Task: estimate the PBEsol result for orthorhombic In<sub>2</sub>BAs<sub>3</sub>(1 0 0) surface in Imm2 (7.8 Å thick).
Answer: E<sub>vac</sub> − E<sub>CBM</sub> 4.31 eV

Task: estimate the LDA result for a CeFe2Si2(1 0 1) slab in I4/mmm, no. 139 (slab thickness = 7.3 Å) (remark: doubtful).
Answer: mean nearest-neighbor separation 2.186 angstrom, z<sub>max</sub> − z<sub>min</sub> of the slab's atomic positions 6.073 angstrom and minimum distance between any two atoms 2.148 angstrom

Q: What does PBEsol give for orthorhombic Fe<sub>2</sub>PtCo(1 1 0) surface in Pmmm (6.3 Å thick)?
A: The near-Fermi-level density of states (DOS, window half-width ≈ 0.2 eV) is 0.813 states/eV per atom and the maximum local spin moment is 2.928 μB.

Task: estimate the PBEsol result for alpha-zinc chloride(1 1 0) surface (7.8 Å thick).
Answer: ionization potential (IP) 7.65 eV

Q: What does PBE give for pyrite-type HAlO<sub>2</sub>(0 0 1) surface (4.8 Å thick)?
A: The ionization potential (IP) is 6.76 eV.

Q: What does LDA give for trigonal B<sub>2</sub>NP(11-20) surface in P3m1 (5.8 Å thick)?
A: The ionization potential (IP) is 5.50 eV.

Q: What does optB88-vdW give for monoclinic Mo<sub>2</sub>SSe<sub>3</sub> in Cm?
A: The direction-averaged hole mass m<sub>h</sub> (harmonic mean) is 0.916 mₑ.

Task: estimate the PBE+D3(BJ) result for tetragonal Ca<sub>2</sub>ZnN<sub>2</sub>(1 0 0) surface in I4/mmm (8.9 Å thick).
Answer: calculated band-gap energy 0.00 eV
As measured, bulk Ca2ZnN2 (crystalline Ca2ZnN2, I4/mmm) has a band gap of 1.6 eV (powder).

Task: estimate the PBE+D3(BJ) result for VSn2S6 in C2/m.
Answer: formation energy from the elements -0.58 eV atom⁻¹

Q: What does PBEsol give for In<sub>Pb</sub> (next to 6 Se) in cubic Pb<sub>4</sub>Se<sub>3</sub>S in Pm-3m (1/16 substitution)?
A: The calculated energy separation between the highest filled and lowest empty states is 0.000 eV.

Q: What does PBE give for an ultrathin sheet of rhombohedral WSTe in R3m (2L) (remark: doubtful)?
A: The E<sub>vac</sub> − E<sub>CBM</sub> is 5.66 eV.

Task: estimate the LAK result for C40 chromium disilicide(0001) surface in P6<sub>2</sub>22 (8.4 Å thick).
Answer: electron work function 4.15 eV
When CrSi2 (P6222) is measured, the work function is 3.78 eV.

Q: What does LDA give for tetragonal Ag<sub>2</sub>AlGaSe<sub>4</sub> in I-4?
A: The bulk modulus is 67 GPa.

Task: estimate the r2SCAN result for monoclinic InGaO<sub>3</sub>(0 0 1) surface (17.9 Å thick).
Answer: E<sub>vac</sub> − E<sub>CBM</sub> 5.83 eV

Task: estimate the HSEsol result for Mo substituting for Ta in Ta2O5 in Pmmn (25% Mo) (remark: doubtful: the moment doesn't fit the electron count, so bands are partly filled on this k-mesh).
Answer: calculated width of the largest electronic gap close to E<sub>F</sub> 1.427 eV, calculated energy separation between the highest filled and lowest empty states 0.000 eV, net spin magnetic moment per cell 0.877 μB and maximum local spin moment 0.808 μB
In experiments on undoped Ta2O5 (phase not stated), the band gap is 4.1 eV (approximate value).

Task: estimate the r2SCAN result for the (100) surface of PdNiSi2 in Pmn21 (5.1 Å film).
Answer: electron work function 4.56 eV

Q: What does r2SCAN give for tetragonal CuInGeSe<sub>4</sub> in I-4?
A: The lattice parameter a is 5.803 angstrom and the unit cell dimension c is 10.70 angstrom.

Task: estimate the SevenNet-0 (machine-learned potential) result for orthorhombic TiMoCo<sub>2</sub>Si<sub>2</sub> in Pmn2<sub>1</sub>.
Answer: lowest Γ-point phonon frequency excluding acoustic modes (imaginary reported as negative) 104.0 1/cm

Task: estimate the HSE06 result for CdZnP2S6 in C2.
Answer: calculated band-gap energy 3.14 eV

Task: estimate the PBE+D3(BJ) result for V<sub>W</sub><sup>×</sup> (site 2 of 3) in orthorhombic NbW<sub>3</sub>S<sub>8</sub> in Pmm2 (24-atom simulation cell).
Answer: near-Fermi-level density of states (DOS, window half-width ≈ 0.4 eV) 0.242 states/eV per atom

Q: What does PBE+D3(BJ) give for rhombohedral MoSeTe in R3m?
A: The direction-averaged hole mass m<sub>h</sub> (harmonic mean) is 1.051 mₑ, the G<sub>Hill</sub> is 37.35 GPa, the isotropic Young's modulus in the Voigt–Reuss–Hill (VRH) scheme is 90.94 GPa, the second-order elastic constant C<sub>11</sub> is 158.7 GPa and the second-order elastic constant C<sub>12</sub> is 37.02 GPa.

Q: What does GW (G0W0@PBE) give for c-silicon?
A: The calculated band-gap energy is 1.04 eV.
When it is measured, the band gap is 1.12 eV (adamantine, 300 K).

Q: What does r2SCAN give for N<sub>C</sub> in a sheet of carbon (1/32 substitution) (remark: doubtful: the moment doesn't fit the electron count, so bands are partly filled on this k-mesh)?
A: The net spin magnetic moment per cell is 0.556 μB and the maximum local spin moment is 0.072 μB.

Task: estimate the PBE result for the (010) surface of NiCuAl in Imm2 (5.0 Å film).
Answer: calculated band-gap energy 0.00 eV

Task: estimate the PBE+D3(BJ) result for an ultrathin sheet of monoclinic Hf<sub>2</sub>TiSe<sub>6</sub> in C2/m (2L).
Answer: mean nearest-neighbor separation 2.606 angstrom, z<sub>max</sub> − z<sub>min</sub> of the atomic positions 9.283 angstrom and mean interlayer d-spacing 6.035 angstrom

Q: What does PBE give for B<sub>C</sub> (site 2 of 5) in rhombohedral TiSi<sub>4</sub>C<sub>5</sub> in R3m (1/20 substitution)?
A: The lattice parameter a is 3.148 angstrom, the unit cell dimension c is 39.01 angstrom, the average distance from the dopant site to its 4 nearest neighbors is 1.986 angstrom and the volume change per atom is 1.130 %.

Q: What does LDA give for an ultrathin sheet of monoclinic sodium tetrachlorobismuthate in C2/m (1 monolayer)?
A: The E<sub>vac</sub> − E<sub>CBM</sub> is 5.08 eV.

Q: What does PBE give for Sn<sub>Ga</sub> (site 3 of 5) in trigonal Ga<sub>5</sub>AlP<sub>6</sub> in P3m1 (x_Sn = 20%)?
A: The lattice parameter a is 3.917 angstrom, the unit cell dimension c is 20.03 angstrom, the average distance from the dopant site to its 4 nearest neighbors is 2.672 angstrom and the volume change per atom is 6.342 %.

Task: estimate the SevenNet-0 (machine-learned potential) result for cubic NiRu<sub>3</sub>Si<sub>8</sub> in Pm-3m.
Answer: formation energy from the elements -0.38 eV atom⁻¹

Task: estimate the PBE result for Bi<sub>Te</sub> in a sheet of Al<sub>2</sub>TeSe (1/9 substitution) (remark: doubtful).
Answer: electron work function 4.83 eV

Q: What does EAM (force field) give for monoclinic TaW in P2/m?
A: The cell volume per atom is 16.8 Å^3/atom.

Task: estimate the PBEsol result for S<sub>P</sub> in trigonal BaCd<sub>2</sub>P<sub>2</sub> in P-3m1 (1/12 substitution).
Answer: calculated width of the largest electronic gap close to E<sub>F</sub> 0.601 eV and calculated energy separation between the highest filled and lowest empty states 0.000 eV
Experimentally, undoped BaCd2P2 (P-3m1) has a band gap of 1.46 eV (powder, photoluminescence).